DFT results

compound & symmetry & case & theory & computed band gap [eV] & expt. \\
\hline
BaCu2Cl6 & P21 & - & r2SCAN+rVV10 & 1.1 & - \\
LiRhTiO4 & Imma & - & LDA & 0.9 & - \\
Pb$_{2}$SnS$_{4}$ & #55 & - & HSE06 & 1.6 & - \\
Sc(CN$_{2}$)F & #47 & - & HSE06 & 4.1 & - \\
CsGeCl$_{3}$ & #36 & - & DD-r2SCANH with spin-orbit coupling & 6.4 & - \\
TlCaF$_{3}$ & #160 & - & HSE06 & 5.8 & - \\
WSBr & #216 & - & HSE06 & 1.9 & - \\
ZnMoN$_{2}$ & #194 & - & DD-r2SCANH with spin-orbit coupling & 0.8 & - \\
WMn2B2 & Amm2 & - & r2SCAN & 0.0 & - \\
AuGaCl$_{5}$ & #5 & - & r2SCAN+D4 & 1.5 & - \\
PbF$_{2}$ & #129 & - & PBE & 4.1 & PbF2 (Fm-3m): band gap = 5.84 eV (298 K, reflectance) \\
ReSiB & #62 & - & r2SCAN & 0.0 & - \\
ScIrF6 & R-3 & - & HSE06 & 4.2 & - \\
MnBi & #129 & - & r2SCAN & 0.0 & MnBi (low-temperature phase, NiAs type, P63/mmc): band gap = 0 eV (metallic, no gap) \\
Cu$_{3}$Co$_{3}$O$_{8}$ & #25 & - & r2SCAN & 0.0 & - \\
LiScAl$_{2}$ & #225 & - & PBE & 0.0 & - \\
BaBeSe2 & C2/c & - & PBE & 2.2 & - \\
Ta$_{4}$C$_{2}$PCl & #166 & - & r2SCAN+rVV10 & 0.0 & - \\
AsSeS & #152 & - & HSE06 & 2.4 & - \\
SrPa$_{2}$O$_{6}$ & #15 & - & r2SCAN & 3.3 & - \\
Li$_{6}$Mg$_{3}$Bi$_{4}$ & #160 & - & HSE06 & 0.6 & - \\
LiBeH$_{3}$ & #2 & - & r2SCAN & 4.9 & - \\
CsSrBi & #129 & - & HSEsol & 1.4 & - \\
Mg$_{3}$Ti$_{4}$V$_{2}$N$_{9}$ & #88 & no spin & r2SCAN & 0.0 & - \\